{"formula": "AlH3", "sg": "Pnnm", "xc": "HSE06@PBE", "computed minimum vertical band gap [eV]": 4.423, "experiment": "AlH3 (R-3c): optical gap 3.72 eV (powder, UV-vis diffuse reflectance absorption edge)"}
{"formula": "Ta₃NbN₄O₄", "sg": "Cm, no. 8", "xc": "PBEsol", "formation energy [eV atom⁻¹]": -1.9}
{"formula": "W₂Mo", "sg": "Fmmm, no. 69", "case": "(010) slab, 6.8 Å thick layer", "xc": "PBE", "electronic DOS in a window of about ±0.2 eV centered on the Fermi energy [states/eV per atom]": 0.908}
{"formula": "NbSiC₂", "sg": "R3m, no. 160", "case": "As-for-C substitution (AsC) (3-fold site), substitution level 1/14", "xc": "revPBE", "electronic DOS in a window of about ±0.4 eV centered on the Fermi energy [states/eV per atom]": 0.378}
{"formula": "germanium monotelluride", "case": "neutral Te vacancy (VTe) in a sheet, 36-atom supercell", "xc": "HSE06", "computed widest gap in the density of states around EF [eV]": 0.536, "computed ε(lowest unoccupied) − ε(highest occupied) [eV]": 0.536}
{"formula": "Ga₃AlN₂AsP", "sg": "Cm, no. 8", "xc": "LDA", "avg. distance from P to its 4 NNs [Å]": 2.289, "avg. distance from As to its 4 NNs [Å]": 2.330}
{"formula": "CoNi₃Al₄", "sg": "Im3̄m, no. 229", "case": "Sn-for-Al substitution (SnAl), substitution level 1/16", "xc": "r2SCAN", "remark": "doubtful: it includes the strain energy of another functional's geometry", "substitutional energy [eV]": 1.9}
{"formula": "WTi₃C₄", "sg": "R3̄m, no. 166", "case": "(112̄0) slab, 7.6 Å thick layer", "xc": "PBE", "remark": "doubtful: it includes the strain energy of another functional's geometry", "E_surf [J/m^2]": 3.4}
{"formula": "WGeSi", "sg": "I4mm, no. 107", "case": "Ga-for-Ge substitution (GaGe), substitution level 1/9", "xc": "PBEsol", "substitutional energy [eV]": -0.1}
{"formula": "rh-indium sesquioxide", "case": "(0001) slab, 9.8 Å thick layer", "xc": "PBE0@PBE", "EA [eV]": 4.7, "experiment": "In2O3 (Ia-3): electron affinity 4.5 eV"}
{"formula": "wurtzite SiGe", "sg": "P63mc", "case": "As substituting for Ge, 1 in 18", "xc": "r2SCAN", "length of lattice vector a [Å]": 3.911, "unit-cell parameter c [Å]": 6.431, "mean distance between the dopant and its 4 nearest neighbours [Å]": 2.436, "lattice volume change on a per-atom basis [%]": 0.101}
{"formula": "scotlandite (lead(II) sulfite)", "xc": "PBEsol", "computed Eg [eV]": 3.3}
{"formula": "Ga₃SbAs₂", "sg": "P3m1, no. 156", "case": "(112̄0) slab, 8.4 Å thick layer", "xc": "HSE06", "computed minimum vertical band gap [eV]": 1.604}
{"formula": "TiVTe₄", "sg": "P2/m, no. 10", "case": "two-dimensional crystal, layer number N = 1", "xc": "PBE+D3(BJ)", "formation energy [eV atom⁻¹]": -0.3}
{"formula": "AlInN2", "sg": "P4/mmm", "xc": "HSE06@PBE", "computed Eg [eV]": 2.2, "experiment": "Al0.5In0.5N (alloy, wurtzite, P63mc): optical gap 2.56 eV (film, sputtered on sapphire, degenerate n-type 10^20-10^21 cm-3, Burstein-Moss shifted)"}
{"formula": "GdFeO3-type YTiO₃", "xc": "PBE", "net spin moment [Bohr magnetons per atom]": 0.2, "experiment": "net moment 0.168 μB/atom (in a field of 7 T along the easy axis, at 5 K, by SQUID magnetometry, on a single crystal)"}